Q: What does PBEsol give for chalcopyrite CuAlS2 (remark: without LO-TO splitting)?
A: The maximum zone-center phonon frequency (no LO-TO splitting) is 436 cm-1.
Measurements on it find a highest zone-centre phonon of 446 cm⁻¹ (single crystal, 300 K, Raman scattering).

Q: What does r2SCAN+rVV10 give for PbNi2I3Cl3 (P3)?
A: The heat of formation is -0.76 eV per atom.

Q: What does r2SCAN+rVV10 give for lambda-Ta2O5?
A: The density is 8.58 g/cm3, the energy relative to competing phases is 27 meV atom⁻¹ and the cohesive energy (E_coh) is 7.52 eV per atom.
Experimentally, Ta2O5 (rhombic) has a cohesive energy of 7.1745 eV per atom (0 K). Experimentally, Ta2O5 (α, orthorhombic (low)) has a density of 8.3 g/cm³.

Task: estimate the r2SCAN result for monoclinic LaBiCu2S4 (Pm, No. 6).
Answer: density 5.65 g/cm3, energy relative to competing phases 61 meV atom⁻¹ and cohesive energy (E_coh) 4.19 eV per atom

Q: What does r2SCAN give for tetragonal Pd3Ga (I4/mmm, No. 139)?
A: The calculated VBM–CBM gap is 0.00 eV.

Task: estimate the r2SCAN result for tetragonal RaPd2Hg2 (I4/mmm, No. 139).
Answer: density 11.02 g/cm3, energy relative to competing phases 57 meV atom⁻¹, cohesive energy (E_coh) 2.56 eV per atom and total DOS at the Fermi energy 0.31 per eV per atom

Task: estimate the r2SCAN+rVV10 result for monoclinic NeHg2SbF6 (P2/m, No. 10).
Answer: lowest of the three principal plasma energies 0.07 eV, solar absorptivity of a planar surface 66 %, −ε′/ε″ (633 nm) 0.00 and reflectance (633 nm) 36 %

Q: What does HSE06 give for tetragonal Rb4PdBr2 (I-42d, No. 122)?
A: The calculated VBM–CBM gap is 1.64 eV.

Q: What does PBEsol give for a (331)-oriented surface of cubic Nb12AlSiSb2 (Fm-3, No. 202)?
A: The surface formation energy is 2.23 J/m2.

Task: estimate the PBEsol result for orthorhombic CaThB2N2 (Amm2, No. 38).
Answer: 300 K nanowire resistivity for a square cross section 8 nm on a side 27.1 μΩ-cm

Q: What does HSE06 give for tetragonal SrS3 (P-421m, No. 113)?
A: The calculated minimum vertical gap between the valence and conduction bands is 2.57 eV.

Q: What does HSE06 give for Pr2CoScO6 (P21/c) (remark: 4f levels left out)?
A: The calculated VBM–CBM gap is 4.36 eV.

Task: estimate the r2SCAN, of the electrons alone, at long wavelengths result for monoclinic Pb3Br4Cl10 (C2/m, No. 12).
Answer: n_max − n_min 0.916 and refractive index n 2.154

Task: estimate the r2SCANh result for monoclinic LiNbMoO6 (P21, No. 4).
Answer: calculated minimum vertical gap between the valence and conduction bands 3.52 eV and density 4.63 g/cm3

Task: estimate the r2SCAN result for TaS (P63/mmc).
Answer: net magnetization 0.00 μB per atom

Task: estimate the r2SCAN+rVV10 result for rhombohedral Pb4Bi (R-3m, No. 166).
Answer: volume 30.6 Å^3/atom

Q: What does r2SCAN+rVV10 give for triclinic Cd2B2O5 (P-1, No. 2)?
A: The net magnetization is 0.00 μB per atom.

Q: What does HSE06 give for orthorhombic Cs2Cu2TiTe4 (C222, No. 21)?
A: The calculated VBM–CBM gap is 1.56 eV.

Task: estimate the vdW-DF-cx result for tetragonal SiS2.
Answer: net magnetization 0.00 μB per atom

Q: What does r2SCAN+rVV10 give for cubic CoScTe (F-43m, No. 216)?
A: The electron band mass is 1.05 m_0.

Task: estimate the r2SCAN result for Cs2HfCl6 (P-3m1).
Answer: high-frequency dielectric constant ε∞ (r2SCAN) 2.79

Task: estimate the PBE result for hexagonal NaSrSb (P-62m, No. 189).
Answer: volume 32.4 Å^3/atom

Q: What does rev-vdW-DF2 give for tetragonal Li4H3 (P4/mmm, No. 123)?
A: The density is 0.77 g/cm3, the energy relative to competing phases is 72 meV atom⁻¹ and the total DOS at the Fermi energy is 0.19 per eV per atom.

Q: What does r2SCAN+rVV10 give for CsHfIO6 (P312)?
A: The net magnetization is 0.00 μB per atom.

Q: What does r2SCAN with independent particles and HSE06's gap, at long wavelengths give for rhombohedral SnF3 (R-3, No. 148)?
A: The Δn(ω→0) in the IPA is 0.018 and the zero-frequency IPA refractive index n(0) is 1.61.

Task: estimate the r2SCAN result for HfAs (Fm-3m).
Answer: heat of formation -1.06 eV per atom

Task: estimate the HSE06 result for geikielite (MgTiO3) (R-3, No. 148).
Answer: calculated VBM–CBM gap 5.38 eV
In experiments on MgTiO3 (R-3), the band gap is 3.7 eV (298 K).

Task: estimate the r2SCAN result for Mg2Pt5Zn3 (Pmmm).
Answer: electron-phonon resistivity at 300 K 3.8 μΩ-cm

Task: estimate the r2SCAN result for hexagonal RbAcO2 (P63/mmc, No. 194).
Answer: electron band mass 0.42 m_0

Q: What does r2SCAN give for orthorhombic Ra2SrHf3O9 (Fmmm, No. 69) (remark: without LO-TO splitting)?
A: The maximum zone-center phonon frequency (no LO-TO splitting) is 817 cm-1.

Q: What does HSE06 give for trigonal Pb2ThO4 (P-3m1, No. 164)?
A: The volume is 18.8 Å^3/atom.

Task: estimate the r2SCAN+rVV10 result for Tl2HfBr6 (Fm-3m).
Answer: heat of formation -1.35 eV per atom